Computed values

- gamma-Nb4N3 [I4/mmm, tetragonal], -1.5% biaxial strain in the (110) plane: PBE cell volume per atom 11.7 Å³/atom
- Ta3Mo2N5 [R-3m, rhombohedral], at 20 GPa: r2SCAN (remark: doubtful) DOS within ~0.2 eV of E_F 0.455 states/eV per atom
- RuCuAl2 [P4mm]: MACE-MPA-0 (machine-learned potential) lowest ω_opt(Γ) (< 0 if imaginary) 59.50 cm⁻¹
- IrRu [R-3m, rhombohedral], +1.2% shear strain between [0001] and [1-100]: r2SCAN DOS within ~0.2 eV of E_F 0.881 states/eV per atom, average Fermi velocity 7.129 10⁵ m/s, energy difference ΔE with respect to the unstrained lattice 1.400 meV per atom, shearing stress 2.660 GPa
- KSrCO3F [P-6m2], +4.5% uniaxial strain along [0001], other dimensions held: r2SCAN energy difference ΔE with respect to the unstrained lattice 9.288 meV per atom, uniaxial tensile stress (negative in compression) 3.787 GPa
- Ni3Al4 [C2/m], +2.4% biaxial strain in the (100) plane: PET-OMAD-S (machine-learned potential) energy difference ΔE with respect to the unstrained lattice 7.004 meV per atom, average in-plane stress (tensile positive) 3.389 GPa
- hexagonal Na3Sb: HSE06@PBE computed energy gap 1.02 eV; vs experiment: band gap = 1.1 eV (α)
- CdZnO2 [R3m], at 4 GPa: PBEsol dilatation ΔV/V -3.174 %
- V2Sc2GeSi [P4mm, tetragonal], +1% uniaxial strain along [100]: LDA net magnetic moment μ 0.00 μB per atom
- CoMnSiO4 [Pnma, orthorhombic]: r2SCAN net magnetic moment μ 0.00 μB per atom
- Zn2CaSb2 [P-3m1, trigonal], -1.5% biaxial strain in the (0001) plane: PET-MAD-S 1.6 (machine-learned potential) cell volume per atom 24.9 Å³/atom; vs experiment: unstrained Zn2CaSb2 (P-3m1): volume = 25.50 Å³/atom (diffraction)
- AlGaIn2O6 [R3, rhombohedral], +2% biaxial strain in the (0001) plane: PBEsol a 5.273 Å, lattice parameter c 13.80 Å, mass per unit volume 6.331 g/cc, mean nearest-neighbour (NN) spacing 1.984 Å, shortest Ga nearest-neighbour distance 1.977 Å, largest Ga–ligand distance in the first coordination shell 2.095 Å